{"compound": "GaCaN", "space_group": "P4/nmm", "system": "(001)-plane biaxial strain: -0.8%", "method": "DFT-LDA", "V/N [A^3/atom]": 14.9, "measured": "unstrained GaCaN (P4/nmm): volume = 16.05 Å³/atom (diffraction)"}